Calculations on AlGa2In3P6 (P3m1) with GFN1-xTB (tight binding) yield an average volume per atom of 24.0 Å³ per atom.

With DFT (PBEsol), we obtain for matlockite PbFCl (-4.5% uniaxial strain along [001]) an average volume per atom of 19.6 Å³ per atom. As measured, unstrained PbFCl (P4/nmm) has a volume of 20.40 Å³/atom (diffraction).

With DFT (PBEsol), we obtain for ordered Cd0.5Hg0.5S (P-4m2) (+2% uniaxial strain along [110]) an average volume per atom of 25.2 Å³ per atom.

Calculations on GeBiSbTe4 (I-4m2) with PW91 yield an average volume per atom of 34.4 Å³ per atom.

With DFT (PBEsol), we obtain for Na2O (Pn-3m) an average volume per atom of 20.9 Å³ per atom. In experiments on Na2O (Fm-3m), the volume is 14.25 Å³/atom (diffraction).

With MACE-MPA-0 (machine-learned potential), we obtain for WCrN2 (Pmm2) (-1% uniaxial strain along [010]) an average volume per atom of 9.0 Å³ per atom.

Calculations on LiCuO (I4/mmm) with MACE-MPA-0+D3(BJ) (machine-learned potential) yield an average volume per atom of 11.3 Å³ per atom. In the lab, it shows a volume of 11.50 Å³/atom (diffraction).

With PET-OMAD-S (machine-learned potential), we obtain for SrBa2Si6 (P-3m1) (+0.75% biaxial strain in the (10-10) plane) an average volume per atom of 24.1 Å³ per atom.

With r2SCAN meta-GGA, we obtain for SbFeO2F2 (C2/c) (+2% biaxial strain in the (100) plane) an average volume per atom of 13.6 Å³ per atom. Experimentally, unstrained SbFeO2F2 (C2/c) has a volume of 13.15 Å³/atom (293 K, diffraction).

Calculations on Sb2IrAlO6 (Pmm2) with rev-vdW-DF2 yield an average volume per atom of 12.1 Å³ per atom.

Calculations on Fe3O5 (Amm2) with DFT (PBE) yield an average volume per atom of 11.0 Å³ per atom.

With SevenNet-l3i5 (machine-learned potential), we obtain for SrFe2SnO6 (P4/mmm) (at 1.5 GPa) an average volume per atom of 11.6 Å³ per atom.

With SevenNet-0+D3(BJ) (machine-learned potential), we obtain for MgSiN2 (magnesium silicon nitride) (P3m1) (at 12 GPa) an average volume per atom of 10.2 Å³ per atom.

Calculations on NbZrSrBaO6 (F-43m) with MACE-MPA-0 (machine-learned potential) yield an average volume per atom of 14.5 Å³ per atom.

With r2SCAN+rVV10, we obtain for PtNbS4 (P2/m) (at 1 GPa) an average volume per atom of 19.4 Å³ per atom.

Calculations on akimotoite (magnesium metasilicate) (R-3) (+3% biaxial strain in the (0001) plane) with DFT (PBEsol) yield an average volume per atom of 9.3 Å³ per atom. Measurements on unstrained MgSiO3 (R-3) find a volume of 8.75 Å³/atom (diffraction).